Computed values

Calculations on monoclinic ordered AlAs0.5Sb0.5 (Cm) with DFT-PBEsol yield a volume of 26 Å³/atom.
With MACE-MPA-0 (machine-learned potential), we obtain for monoclinic MgSc (C2/m) a volume of 24 Å³/atom.
Calculations on orthorhombic LiFeVO4 (Cmcm) with MACE-MPA-0 (machine-learned potential) yield a volume of 12 Å³/atom.
Calculations on monoclinic ordered W0.25Mo0.75Te1.75S0.25 (Pm) with DFT (LDA) yield a volume of 24 Å³/atom.
Calculations on monoclinic dicopper tin trisulfide with DFT-PBEsol yield a volume of 19 Å³/atom. When it is measured, the volume is 20.06 Å³/atom (293 K, diffraction).
Calculations on monoclinic yttrium hafnate (C2/m) with MACE-MPA-0 (machine-learned potential) yield a volume of 17 Å³/atom.
Calculations on tetragonal strontium hafnate (I4/mcm) with MACE-MPA-0 (machine-learned potential) yield a volume of 14 Å³/atom.
Calculations on zinc-blende aluminum phosphide (F-43m) with DFT (r2SCAN) yield a volume of 20 Å³/atom.
Calculations on monoclinic ordered Hf0.75Zr0.25Te1.25Se0.75 (Cm) with r²SCAN+D3(BJ) yield a volume of 29 Å³/atom.
Calculations on rhombohedral ordered InTe0.5Se0.5 (R3m) with MACE-MPA-0+D3(BJ) (machine-learned potential) yield a volume of 32 Å³/atom.
With DFT-PBE, we obtain for Ti4Ni4Si3Ge (Pm) a volume of 13 Å³/atom.
Calculations on tetragonal Sc2O2Se (I4/mmm) with MACE-MPA-0 (machine-learned potential) yield a volume of 15 Å³/atom.
Calculations on cubic ordered K0.5Na0.5 (Pm-3m) with revPBE+D3 yield a volume of 55 Å³/atom.
Calculations on orthorhombic ordered PdGe0.5Si0.5 (Pmn21) with DFT-PBE yield a volume of 16 Å³/atom.
With PET-MAD-S 1.6 (machine-learned potential), we obtain for tetragonal lithium nitride hydride (I41/a) a volume of 10 Å³/atom. Experimentally, it has a volume of 9.79 Å³/atom (293 K, diffraction).
Calculations on ScAlN2 (P3m1) with DFT-PBE yield a volume of 13 Å³/atom.
With GFN1-xTB (tight binding), we obtain for orthorhombic ordered Ga0.5Al0.5P0.75As0.25 (Pmm2) a volume of 22 Å³/atom.
Calculations on orthorhombic PtCuSn2 (Pnnm) with DFT-PBEsol yield a volume of 19 Å³/atom.
With DFT-PBE, we obtain for CdHgSeTe (P3m1) a volume of 33 Å³/atom.
With DFT-PBEsol, we obtain for rhombohedral ordered Ga0.5Al0.5As0.75Sb0.25 (R3m) a volume of 24 Å³/atom.
Calculations on SnPb2SiCGe3 (Amm2) with DFT (r2SCAN) yield a volume of 25 Å³/atom.
With DFT-PBEsol, we obtain for cubic PdCd3 (Pm-3m) a volume of 18 Å³/atom.
With DFT-PBEsol, we obtain for normal spinel magnesium gallate a volume of 10 Å³/atom.
With DFT (r2SCAN), we obtain for monoclinic Nb2AsN (Pc) a volume of 15 Å³/atom.
With MACE-MPA-0 (machine-learned potential), we obtain for delafossite PtCoO2 a volume of 11 Å³/atom.
Calculations on hexagonal ordered Al0.75In0.25N (P63mc) with PET-OMat-S (machine-learned potential) yield a volume of 12 Å³/atom.
With optB88-vdW, we obtain for BaNi2As2 (C2/m) a volume of 21 Å³/atom.
With DFT-PBE, we obtain for monoclinic IrPtSi2 (P21/m) a volume of 15 Å³/atom.
With SevenNet-l3i5 (machine-learned potential), we obtain for SnGe2N4 (P21/m) a volume of 14 Å³/atom.
Calculations on monoclinic NaY2ScS4 (C2/m) with PET-OMat-S (machine-learned potential) yield a volume of 21 Å³/atom.
With SevenNet-l3i5 (machine-learned potential), we obtain for trigonal SnGe2 (P-3m1) a volume of 27 Å³/atom.
Calculations on tetragonal ordered Cs0.5Rb0.5H (P4/mmm) with DFT-PBE yield a volume of 31 Å³/atom.